DFT results

- GaAlO3 (I4/mcm): DFT-LDA volume 9.1 Å³ per atom
- geikielite (MgTiO3): MACE-MPA-0 (machine-learned potential) volume 10.6 Å³ per atom [experiment: volume = 10.26 Å³/atom (diffraction)]
- DyZnTl (P6_3/mmc): r²SCAN+D3(BJ)-ATM volume 22.8 Å³ per atom
- WMoS2Se2 (P-6m2), +0.5% biaxial strain parallel to (0001): GFN1-xTB (tight binding) (remark: doubtful: it relaxed to a cell whose proportions differ from the given one's by over 8%) volume 18.3 Å³ per atom
- SnZn3O4 (P3m1): SevenNet-0 (machine-learned potential) volume 13.9 Å³ per atom
- SbNbC2 (R3m): DFT-LDA volume 18.1 Å³ per atom
- KLaInTaO6 (P4mm): MACE-MPA-0 (machine-learned potential) volume 14.1 Å³ per atom
- LaRu2Cd2B (P4/mmm), +4.5% biaxial strain parallel to (001): PET-MAD-S 1.6 (machine-learned potential) volume 19.1 Å³ per atom
- Ni3Fe (I4/mmm), +0.75% uniaxial deformation along [110]: EAM (force field) volume 10.5 Å³ per atom [experiment: unstrained Ni3Fe (Pm-3m): volume = 11.14 Å³/atom (diffraction)]
- MgZnO2 (C2/m): DFT (PBE) volume 9.9 Å³ per atom
- PbBi2ZrO6 (R3), R3-ordered, unlike-pair fraction 80%: SevenNet-0+D3(BJ) (machine-learned potential) volume 16.1 Å³ per atom
- Ca2WTeO8 (I-4), -3% biaxial strain parallel to (100): MACE-MPA-0 (machine-learned potential) volume 13.4 Å³ per atom